First-principles data

At the WC level, cubic perovskite BaNbO3 (space group #221) (at 5 GPa) shows a volume of 13.3 Å³/atom. As measured, BaNbO3 (Pm-3m) at ambient pressure has a volume of 13.18 Å³/atom (diffraction).
At the PBEsol level, Al5N2P3 (space group #44) shows a volume of 15.7 Å³/atom.